DFT results

crystal	space group	system	lab value	functional	remark	energy of formation [eV per atom]
calcium hexafluorotitanate	Fm$\bar{3}$m	-	-	LDA	doubtful: it includes the strain energy of another functional's geometry	-3.82
scandium phosphide	P6$_{3}$/mmc	starting from the NiAs-type structure	ScP (Fm-3m): formation enthalpy -343 kJ/mol (298 K, Knudsen effusion at 1767-2209 K)	HSE06	doubtful: it includes the strain energy of another functional's geometry	-1.58
Re$_{5}$Ag$_{3}$	Cmm2	-	-	HSE06	-	0.49
RuIrNi3Al5	P-1	P-1 order with 33% unlike pairs	-	HSE06	doubtful: it includes the strain energy of another functional's geometry	-0.65
ordered Hg$_{0.25}$Cd$_{0.75}$S$_{0.75}$Te$_{0.25}$	R3m	-	-	r2SCAN	-	-0.59
In$_{5}$Au$_{2}$SnSb	Imm2	-	-	OFR2	-	-0.12
CdPd5AlGa	I4mm	-	-	PBEsol	-	-0.62
Sr$_{2}$NiCuP$_{2}$	P$\bar{6}$m2	-	-	MS0	-	-0.80
Li2MoSe4	Fd-3m	-	-	vdW-DF-C09	-	-0.63
Mn$_{3}$B	Pnma	-	-	PBEsol	-	-0.34
In$_{2}$BAl$_{5}$N$_{8}$	Cm	-	-	PBEsol	-	-0.87
AsS2	P-3m1	-	-	LDA	doubtful: it includes the strain energy of another functional's geometry	-0.10
lead zinc tungstate	I4/m	-	-	rSCAN	doubtful: it includes the strain energy of another functional's geometry	-1.83
SrCaSCl2	P2/m	-	-	rVV10	-	-2.52
Ba3SnO5	P-43m	-	-	r2SCAN	-	-2.53
WV$_{3}$P$_{4}$	Pm	-	-	r2SCAN	-	-0.78
CuGeF$_{6}$	P$\bar{3}$1c	-	-	PBEsol	-	-2.05
Sn$_{4}$Ge$_{2}$S$_{3}$Te$_{3}$	Pm	-	-	HSE06	doubtful: it includes the strain energy of another functional's geometry	-0.19
Ni7Ir	P4/mmm	-	-	SevenNet-0 (machine-learned potential)	-	0.07
strontium copper tungstate	I4/m	-	-	LDA	doubtful: it includes the strain energy of another functional's geometry	-2.62
Al$_{7}$P$_{2}$Bi$_{3}$Sb$_{2}$	Cm	-	-	LDA	doubtful: it includes the strain energy of another functional's geometry	-0.14
MgTaPdAu	P4mm	-	-	SCAN+rVV10	-	-0.46
Al$_{2}$In$_{4}$N$_{3}$As$_{3}$	Amm2	-	-	r²SCAN+D3(BJ)	-	0.01
Rb$_{2}$ScAlF$_{4}$Cl$_{4}$	I4/mmm	-	-	HSE06	-	-2.89
ordered Cd$_{0.75}$Zn$_{0.25}$Te	R3m	-	-	OFR2	doubtful: it includes the strain energy of another functional's geometry	-0.46
HfRu$_{6}$Sn	P4/mmm	-	-	mBEEF	-	0.02
Mg2Cd2TeSe3	Cm	-	-	WC	doubtful: it includes the strain energy of another functional's geometry	-0.79
TiNiAl$_{4}$	P$\bar{1}$	-	-	SevenNet-0 (machine-learned potential)	-	-0.44
Mg2V2O7	P-1	-	formation enthalpy -2835.9 kJ/mol (triclinic, 298 K)	PBEsol	-	-2.63
TlRbK$_{2}$Cl$_{4}$	P2/m	-	-	HSE06	-	-1.81
Ti$_{3}$Pd$_{3}$Ge$_{2}$Si	Imm2	-	-	PBEsol	-	-0.68
In$_{6}$N$_{4}$PAs	P3m1	-	-	r²SCAN+D3(BJ)	doubtful: it includes the strain energy of another functional's geometry	-0.05